Calculated properties

Calculations on Chevrel-phase LiMo6Se8 (space group R-3) (-4.5% biaxial strain in the (0001) plane, other dimensions held) with GFN1-xTB (tight binding) yield a D(E) averaged from about 0.4 eV below to about 0.4 eV above EF of 0.659 states/eV per atom, an elastic strain energy of 29.20 meV atom⁻¹ and an average of the two in-plane principal stresses (tension taken as positive) of -6.221 GPa.
With PBE, we obtain for monoclinic ordered Sn0.5Si0.5O2 (space group C2, no. 5) (-2.4% biaxial strain in the (010) plane) a lattice constant a of 8.924 Å, a unit-cell edge length b of 5.330 Å, a unit-cell parameter c of 8.955 Å, a volumetric mass density of 3.288 g/cm³, an average nearest-neighbor distance ⟨dNN⟩ of 1.766 Å and a shortest Si nearest-neighbour distance of 1.622 Å.
Calculations on Hg2SSe (space group P-4m2) (-0.5% uniaxial strain along [001]) with Stillinger-Weber (force field) yield a lowest optical-branch frequency at the BZ center (negative for an imaginary mode) of 69.81 cm-1.
Calculations on rhombohedral LaGa5Al2O12 (space group R3, no. 146) with vdW-DF (remark: doubtful) yield a direction-averaged hole mass mh (harmonic mean) of 1.820 mₑ.
Calculations on monoclinic MnFe3Ni4 (space group P2/m, no. 10) with LDA (VWN) yield a magnetization M of 1.37 Bohr magnetons per atom.
Calculations on trigonal ordered WS0.25Se1.75 (space group P3m1, no. 156) (+2.4% biaxial strain in the (0001) plane, other dimensions held) with PBE+D3(BJ) yield an average electron effective mass of 0.46 mₑ.
With PBEsol, we obtain for monoclinic IrNi3Ge2Si2 (space group Pm, no. 6) a formation enthalpy of -0.49 eV/atom.
With PBE+D3(BJ), we obtain for monoclinic Al3B5N4P4 (space group Cm, no. 8) (-4.5% uniaxial strain along [100], other dimensions held) an average nearest-neighbor distance ⟨dNN⟩ of 1.699 Å, a shortest Al nearest-neighbour distance of 1.844 Å and a longest Al–neighbour distance in the first coordination sphere of 2.375 Å.
With PBEsol, we obtain for CsLaNb2O7 (space group P4/mmm) (+1.5% uniaxial strain along [001]) a lattice constant a of 3.868 Å, a unit-cell parameter c of 11.41 Å, a volumetric mass density of 5.537 g/cm³, an average nearest-neighbor distance ⟨dNN⟩ of 2.103 Å, a shortest La nearest-neighbour distance of 2.671 Å and a longest La–neighbour distance in the first coordination sphere of 2.735 Å. Experiment gives unstrained CsLaNb2O7 (P4/mmm) a = 3.908, c = 11.16 Å (296 K, diffraction).
Calculations on V2NbMoO8 (space group Cmmm) with PBEsol yield a D(E) averaged from about 0.4 eV below to about 0.4 eV above EF of 0.530 states/eV per atom, a degree of spin polarisation around EF of 51.40 % and a largest atomic spin magnetic moment of 1.113 μB.
Calculations on rhombohedral ordered Ga0.2Al0.8As0.8P0.2 (space group R3m, no. 160) with PBEsol yield a direction-averaged hole mass mh (harmonic mean) of 0.229 mₑ.
With PBEsol, we obtain for cubic zirconium mononitride a D(E) averaged from about 0.2 eV below to about 0.2 eV above EF of 0.327 states/eV per atom, a mean Fermi velocity ⟨vF⟩ of 10.31 10⁵ m/s, a shear modulus (VRH average) of 159.6 GPa, an E_VRH of 400.0 GPa, a stiffness matrix element C11 of 589.2 GPa and a stiffness matrix element C12 of 110.4 GPa. When it is measured, the shear modulus is 160 GPa, the Young's modulus is 510 GPa (fcc), the C11 is 471 GPa (295 K, neutron scattering) and the C12 is 88 GPa (295 K, neutron scattering).
Calculations on tetragonal NiFe (space group P4/nmm, no. 129) (started as P4/nmm) with PBE yield a cell volume per atom of 11.3 Å3/atom. Measurements on NiFe (P4/mmm) find a volume of 11.49 Å³/atom (diffraction).
Calculations on tetragonal PtPd2NiSi4 (space group P4mm, no. 99) (-3.6% biaxial strain in the (001) plane) with r2SCAN (remark: doubtful: the k-mesh, or the interpolation on it, may be too coarse) yield a D(E) averaged from about 0.2 eV below to about 0.2 eV above EF of 0.266 states/eV per atom.
With PBE+D3(BJ), we obtain for trigonal ordered NaGaS0.5Se1.5 (space group P3m1, no. 156) a formation enthalpy of -0.12 eV/atom.
Calculations on hexagonal ScTaSe2Te2 (space group P-6m2, no. 187) with PBE+D3(BJ) yield a D(E) averaged from about 0.2 eV below to about 0.2 eV above EF of 0.890 states/eV per atom.
Calculations on monoclinic zinc metastannate (space group C2/m, no. 12) (+3% uniaxial strain along [001]) with PW91 yield a cell volume per atom of 12.9 Å3/atom.
With PBE+D3(BJ), we obtain for SiC (space group P3m1) (remark: doubtful: it includes the strain energy of another functional's geometry) an E − E(P63mc) of 1.05 meV atom⁻¹.
With optB88-vdW, we obtain for InAl5N5Sb (space group P3m1) a formation enthalpy of -1.14 eV/atom.
Calculations on Sr2HfTiO6 (space group I4/m) with WC yield a formation enthalpy of -3.58 eV/atom.
With SevenNet-l3i5 (machine-learned potential), we obtain for hexagonal Ni2SnBi (space group P-6m2, no. 187) (at 8 GPa) a cell volume per atom of 17.4 Å3/atom.
Calculations on orthorhombic TiNbSi4 (space group Amm2, no. 38) (-3% biaxial strain in the (001) plane) with PBE yield a D(E) averaged from about 0.2 eV below to about 0.2 eV above EF of 0.460 states/eV per atom, an elastic strain energy of 31.21 meV atom⁻¹ and an average of the two in-plane principal stresses (tension taken as positive) of -11.61 GPa.
With PW91, we obtain for rhombohedral MoSeTe (space group R3m, no. 160) (+4.5% shear strain between [1-100] and [0001]) a computed electronic band gap of 0.56 eV.
Calculations on tetragonal MoFe2Al (space group I4/mmm, no. 139) (+2.25% biaxial strain in the (001) plane) with PBEsol yield a computed electronic band gap of 0.00 eV.
With RPBE, we obtain for rhombohedral ordered MnS0.5Se0.5 (space group R-3m, no. 166) (spins alternating (0001) planes) a largest atomic spin magnetic moment of 4.150 μB.
With PBE+D3(BJ), we obtain for W4Se5Te3 (space group Cm) a lattice constant a of 27.04 Å, a unit-cell edge length b of 3.359 Å, a unit-cell parameter c of 5.813 Å, a volumetric mass density of 9.744 g/cm³, an average nearest-neighbor distance ⟨dNN⟩ of 2.583 Å and a conventional unit cell angle β of 102.4 °.
With PBE, we obtain for hexagonal ordered W0.125Mo0.875N (space group P-6m2, no. 187) a D(E) averaged from about 0.4 eV below to about 0.4 eV above EF of 0.409 states/eV per atom.
With PBEsol, we obtain for monoclinic ordered Sn0.125Ge0.125Si0.75O2 (space group C2, no. 5) (+1% biaxial strain in the (010) plane) an average electron effective mass of 0.81 mₑ.
Calculations on WTe2 (space group Pmn21) with PBE+D3(BJ) yield a lattice constant a of 3.488 Å, a unit-cell edge length b of 6.268 Å, a unit-cell parameter c of 13.57 Å, a volumetric mass density of 9.832 g/cm³ and an average nearest-neighbor distance ⟨dNN⟩ of 2.746 Å. In experiments on WTe2 (Pmn21), a = 3.496, b = 6.282, c = 14.073 Å (orthorhombic Td, earlier experimental lattice parameter, on the paper's own axes) and the density is 9.43 g/cm³ (orthorhombic, 298 K).
With PET-OMat-S (machine-learned potential), we obtain for rhombohedral Rb2Na2PCl (space group R-3m, no. 166) (remark: without LO-TO splitting) a highest phonon wavenumber at q = 0 (without LO–TO splitting) of 276 cm-1.
With r2SCAN, we obtain for orthorhombic ordered W0.5Mo0.5O2 (space group Cmmm, no. 65) a D(E) averaged from about 0.2 eV below to about 0.2 eV above EF of 0.293 states/eV per atom.
With MEAM (force field), we obtain for hexagonal iron palladium (space group P63/mmc, no. 194) (-1% biaxial strain in the (0001) plane) a cell volume per atom of 13.5 Å3/atom.